Simulation summary

HSEsol+SOC gives the (11-20) surface of cadmium indium oxide Cd₂In₂O₅ in R3m (5.3 Å thin film) a theoretical band gap of 1.81 eV.

WC gives the Ni-Pt compound Ni₃Pt in P6₃/mmc a theoretical band gap of 0.00 eV.

r2SCAN-L predicts that the strontium ruthenium cobalt silicide Sr₂RuCoSi₂ in P-4m2 has a theoretical band gap of 0.00 eV.

HSE06 hybrid DFT predicts that the (10-11) surface of yttrium selenide Y₂Se₃ in R-3c (8.8 Å thin film) has a theoretical band gap of 2.81 eV.

HSE06 hybrid DFT gives the (11-20) surface of Ca-La-Rh-In compound CaLaRh₄In₂ in P-6m2 (4.5 Å thin film) a theoretical band gap of 0.00 eV.

optPBE-vdW predicts that MnCo4 in I4/m has a theoretical band gap of 0.00 eV.

DFT (PBEsol) gives M-YTaO₄(110) surface (4.7 Å thin film) a theoretical band gap of 4.51 eV. In experiments on bulk YTaO4 (C2/c), the optical gap is 5.0 eV (single crystal, absorption edge from Tauc plots of polarized transmittance).

DD-r2SCANH predicts that Mg3CdSn2O8 in Pm has a theoretical band gap of 5.32 eV.